When Al2In6P5As3 (Cm) is calculated with DFT-LDA (remark: doubtful: it includes the strain energy of another functional's geometry), the enthalpy of formation is -0.28 eV per atom.
We ran vdW-DF3-opt1 on PbSn2Si5 (P-42m) and found that its DOS near E_F (about ±0.2 eV) is 0.021 states/eV per atom.
We ran EV93 on ZnBaOSe (Cmcm) and found that its theoretical energy band gap is 2.40 eV.
We ran optB88-vdW on Ni3W (P6_3/mmc) and found that its enthalpy of formation is -0.05 eV per atom.
We ran r2SCAN meta-GGA on BaVNiSb2 (I-4m2) and found that its DOS near E_F (about ±0.2 eV) is 0.482 states/eV per atom, its spin polarisation near the Fermi level is 8.85 % and its max. atomic spin moment m_s is 2.055 Bohr magnetons.
When sphalerite ZnTe (-1.5% biaxial (001) strain at constant perpendicular cell length) is calculated with r2SCAN meta-GGA, the elastic strain energy is 4.603 meV/atom and the ⟨σ_∥⟩ (tension positive) is -1.779 GPa.
When PtPdFe2Mn2 (P2/m) is calculated with r2SCAN meta-GGA (remark: not the ground state), the magnetic moment per atom is 2.36 μB per atom.
We ran DFT-LDA on zinc-blende MgSe (F-43m) and found that its average high-frequency dielectric constant is 4.761, its mean long-wavelength refractive index is 2.182 and its signed birefringence (n_ε − n_ω) is 0.000. In experiments on MgSe (phase not stated), the refractive index is 2.42 (at 589 nm). In experiments on MgSe (rock-salt, Fm-3m), the electronic permittivity is 5.95.
We ran revTPSS on SiGe (Amm2) (+1.5% shear strain between [100] and [001]) and found that its theoretical E_g^dir is 0.457 eV.
When chalcopyrite MgSiAs2 (I-42d) (+1.6% biaxial strain in the (100) plane, other dimensions held) is calculated with GGA-PBEsol, the elastic strain energy is 4.835 meV/atom and the ⟨σ_∥⟩ (tension positive) is 2.050 GPa.
When Co3Fe2Mn (P4/mmm) (+1.2% (110) biaxial strain) is calculated with HISS, the DOS near E_F (about ±0.2 eV) is 0.220 states/eV per atom, the spin polarisation near the Fermi level is -15.25 %, the max. atomic spin moment m_s is 3.920 Bohr magnetons, the elastic strain energy is 2.781 meV/atom and the ⟨σ_∥⟩ (tension positive) is 3.172 GPa.
When ScNbRu4 (F-43m) is calculated with PET-OMat-S (machine-learned potential), the Voigt–Reuss–Hill shear modulus is 65.40 GPa, the Hill Young's modulus E_H is 178.5 GPa, the elastic modulus C11 is 268.6 GPa, the elastic modulus C12 is 196.4 GPa, the elastic modulus C44 is 97.31 GPa and the VRH Poisson's ratio is 0.365.
When BaCrNiAs2 (I-4m2) (+3.6% biaxial strain in the (100) plane, other dimensions held) is calculated with GGA-PBEsol, the magnetic moment per atom is 0.40 μB per atom.
We ran PET-MAD-S 1.6 (machine-learned potential) on K2CaH3F (Immm) (+1% biaxial strain in the (001) plane) and found that its wavenumber of the lowest-lying optical phonon at the Brillouin zone centre (negative if imaginary) is 58.20 cm^-1.
We ran GGA-PBEsol on VLiNaKSe4 (I-4) and found that its wavenumber of the lowest-lying optical phonon at the Brillouin zone centre (negative if imaginary) is 44.54 cm^-1.
We ran HSE06 hybrid DFT on AlGaPd (F-43m) and found that its theoretical energy band gap is 0.00 eV.
We ran HSE06 hybrid DFT on AgRh2MgB (P4/mmm) and found that its theoretical energy band gap is 0.00 eV.
When SiP (R-3m) (at a pressure of 1.5 GPa) is calculated with DFT-LDA (remark: without LO-TO splitting), the highest phonon wavenumber at q = 0 (without LO–TO splitting) is 564 cm^-1. As measured, SiP (Cmc21) at ambient pressure has a highest zone-centre phonon of 554 cm⁻¹ (polarised Raman).
We ran r2SCAN meta-GGA on Y4Pb7Ge (Cm) and found that its max. Γ phonon freq. (computed cell) is 155.6 cm^-1 and its energy of mixing ΔE_mix (reference states: YGe2 and YPb2, both in space group Cmcm) is 42.09 meV/atom.
When Sn3TiO8 (C222) is calculated with r2SCAN meta-GGA, the volume per atom is 13.2 Å³/atom.
We ran DSH on In2MgS4 (I-42m) and found that its theoretical energy band gap is 3.48 eV.
We ran GGA-PBEsol on ZnNiRuSc (Pmmm) (remark: without LO-TO splitting) and found that its highest phonon wavenumber at q = 0 (without LO–TO splitting) is 283 cm^-1.
When HgAg2GeTe4 (I-4) (-1.5% (001) biaxial strain) is calculated with r2SCAN meta-GGA, the volume per atom is 32.0 Å³/atom.
When FeTa5 (Cmmm) is calculated with GGA-PBEsol, the θ_D^el is 286.5 K.
When CrTiN (P4/nmm) is calculated with HISS (remark: without LO-TO splitting), the highest phonon wavenumber at q = 0 (without LO–TO splitting) is 660 cm^-1.
When HfPd5 (Cmmm) is calculated with GGA-PBEsol, the volume per atom is 15.2 Å³/atom.
When rhombohedral TiBaO3 (R3m) (+1.5% [11-20] uniaxial strain) is calculated with evGW0@r2SCAN, the theoretical energy band gap is 4.25 eV. In experiments on TiBaO3 (P4mm), the band gap is 3.1 eV (undoped, approximate).
We ran r2SCAN+D3(BJ) on Si4Se7S (P3m1) and found that its enthalpy of formation is -0.43 eV per atom.
We ran HSE06+D3 on ZrTeHI (R3m) and found that its volume per atom is 22.8 Å³/atom.
When SnSi7 (P-4m2) (+1% biaxial (001) strain at constant perpendicular cell length) is calculated with HSE06 hybrid DFT, the theoretical E_g^dir is 0.941 eV.
When ScHfB4 (P6/mmm) ((1+1) SL) is calculated with HSE06 hybrid DFT (remark: doubtful: it includes the strain energy of another functional's geometry), the enthalpy of formation is -1.01 eV per atom.
We ran HSE06 hybrid DFT on SnGeO3 (R-3) and found that its theoretical E_g^dir is 3.799 eV.